Calculated properties

Within r2SCAN meta-GGA, LuTa2C3 [Immm] is found to have a modulus of elasticity in shear of 205 GPa and a Young modulus of 490 GPa. Within r²SCAN+U, MoO2 [Pbcn] is found to have a volume per atom of 11.5 Å3/atom. Experiment gives MoO2 (P21/c) a volume of 10.96 Å³/atom (diffraction). Ca2Sb2O5 [P21/m, monoclinic] was studied in r2SCAN meta-GGA, where its bulk modulus B equals 34 GPa. Within HSE06 hybrid DFT, YBi3S6 [R-3m, rhombohedral] is found to have a calculated Eg^dir of 1.98 eV. ordered ZnIn0.5Ga0.5AlSnN4 [Pc, monoclinic] was studied in r²SCAN+rVV10, where its volume per atom equals 12.5 Å3/atom. Within r²SCAN+U, K18Ni10Sn11O40 [P1, triclinic] is found to have a calculated energy band gap of 2.84 eV. ThIr2As [P21/c, monoclinic] was studied in r2SCAN meta-GGA, where its E_f equals -0.83 eV/atom. Interstitial H in Cu3Sn [Cmcm] was studied in r2SCAN meta-GGA, where its H binding energy (one added atom) equals -0.61 eV, its change in cell volume induced by one extra hydrogen atom equals 2.6 Å3 and its change in total magnetization of the cell upon insertion of one H atom equals 0.00 μ_B. The (031) face of Hf2Ta4Rh5Ir2Sb7 [P1, triclinic] was studied in r2SCAN meta-GGA (remark: may be polar), where its E_surf equals 1.82 J m⁻². Within r2SCAN meta-GGA, Nb2CoOsSn2 [I-42d] is found to have a mass density of 9.85 g/cm3, an E_compound − E_competing phases of 65 meV per atom, a cohesive energy of 5.54 eV/atom and a Fermi-level density of states of 0.82 per eV per atom. Within r²SCAN+U, BaCr10O15 [Cmce, orthorhombic] is found to have a volume per atom of 10.6 Å3/atom. Experiment gives it a volume of 10.51 Å³/atom (diffraction). The (001) face of ordered SrPbTe0.5Se1.5 [I4/mmm, tetragonal] was studied in r²SCAN+rVV10 (remark: may be polar), where its E_surf equals 0.44 J m⁻². Within r2SCAN meta-GGA, PaSc5C5 [Cm, monoclinic] is found to have an E_f of -0.61 eV/atom. Ba2Gd5Sb3Te4 [I4/mmm, tetragonal] was studied in r2SCAN meta-GGA, where its modulus of elasticity in shear equals 29 GPa and its Young modulus equals 72 GPa. Hf8N9 [Immm] was studied in r2SCAN meta-GGA, where its net spin moment equals 0.00 μ_B/atom. Within r2SCAN meta-GGA, ErPt [Cmcm, orthorhombic] is found to have a modulus of elasticity in shear of 37 GPa and a Young modulus of 100 GPa. Within r2SCAN meta-GGA, ScInTeO6 [P321, trigonal] is found to have a net spin moment of 0.00 μ_B/atom. The (131) face of Pt4CuAl [Cmmm, orthorhombic] was studied in r2SCAN meta-GGA, where its work function equals 5.32 eV. K2HgTiTe4 [I-42m, tetragonal] was studied in r²SCAN+rVV10, where its mass density equals 5.31 g/cm3, its E_compound − E_competing phases equals 27 meV per atom and its cohesive energy equals 3.03 eV/atom. Within a fit to the RPA's screening (on r²SCAN's bands), SrAl2ThO6 [I4/mmm, tetragonal] is found to have a screening wave vector of 1.49 Å⁻¹. Within HSE06 hybrid DFT, Al4Ge3O12 [P2/m, monoclinic] is found to have a calculated Eg^dir of 4.79 eV. Within r²SCANh, TaIrSi [F-43m, cubic] is found to have a calculated energy band gap of 1.49 eV. The (110) surface of Rh3Nb4O14 [P42/mnm] was studied in r2SCAN meta-GGA, where its E_surf equals 0.89 J m⁻². CrSi2-type NbGe2 was studied in DFT (PBEsol), where its modulus of elasticity in shear equals 117 GPa and its Young modulus equals 282 GPa. Within r2SCAN meta-GGA, Lu12Zr10GeSiO42 [Cm] is found to have a mass density of 6.23 g/cm3 and an E_compound − E_competing phases of 122 meV per atom. Within r2SCAN meta-GGA, Zr9Si7O32 [I-42m, tetragonal] is found to have a volume per atom of 11.2 Å3/atom. Within r²SCAN, against HSE06's band edges, H at an interstitial site (H(i)) in Ca3Al3Ge2TaO14 [P321, trigonal] is found to have an EC − ED of 1.82 eV, an acceptor charge transition level referenced to the VBM of 4.20 eV, a depth of the deepest CTL from the closest band edge of 1.82 eV and a H⁺ interstitial formation energy at the top of the valence band (chemical potential from H2 gas) of -2.44 eV. Within r²SCAN+U, FeTi5Sn2O16 [Pmmm, orthorhombic] is found to have a net spin moment of 0.00 μ_B/atom. Ba2PdO3 [Immm, orthorhombic] was studied in HSE06 hybrid DFT, where its calculated Eg^dir equals 2.15 eV. Within HSE06 hybrid DFT, LaMn3(IO3)(SeO3)7 [P1] is found to have a calculated energy band gap of 2.44 eV. Within r2SCAN meta-GGA, the (301) face of umangite (Cu3Se2) is found to have a work function of 5.25 eV. Nd3AcCu4O12 [Im-3, cubic] was studied in r2SCAN meta-GGA, where its E_f equals -2.21 eV/atom.